HSE predicts that F₁₂S₂Si (#148) has a calculated band gap of 7.19 eV.

HSE predicts that LiBeVO4 (I-4) has a calculated band gap of 5.29 eV.

HSE gives CdO₆Sb₂ (#62) a calculated band gap of 3.07 eV. Experiment gives CdO6Sb2 (P-31m) a band gap of 3.48 eV (powder, diffuse reflectance).

HSE predicts that Gd₂O₅Ti (#14) has a calculated band gap of 5.60 eV.

HSE predicts that MgN₃PZn (#9) has a calculated band gap of 4.69 eV.

HSE predicts that AlCu₇Ge₃Mn₄Se₁₆Sr (#1) has a calculated band gap of 1.38 eV.

r²SCAN gives C₄Hf₂Sc₃Ti (#164) a calculated band gap of 0.00 eV.

HSE gives CaLi₂O₂ (#164) a calculated band gap of 6.39 eV.

r2SCAN+rVV10 gives BaLuSeSn₂Y (#38) a calculated band gap of 0.00 eV.

DD-r2SCANH with spin-orbit coupling gives K₂S₃SeZnZr (#8) a calculated band gap of 2.28 eV.

HSE predicts that As₂Ga₄O₉ (#26) has a calculated band gap of 4.46 eV.

r²SCAN gives Ir6Pt2B8IBr2 (P-1) a calculated band gap of 0.00 eV.

r2SCAN+rVV10 gives La4Zn2O (I4/mmm) a calculated band gap of 0.00 eV.

r²SCAN predicts that CsSc₂Te₂Th (#99) has a calculated band gap of 0.00 eV.

HSE predicts that Ga₂₃In₈IrO₄₈ (#1) has a calculated band gap of 1.80 eV.

r2SCAN+rVV10 gives CsCdAlTe3 (C2221) a calculated band gap of 2.25 eV.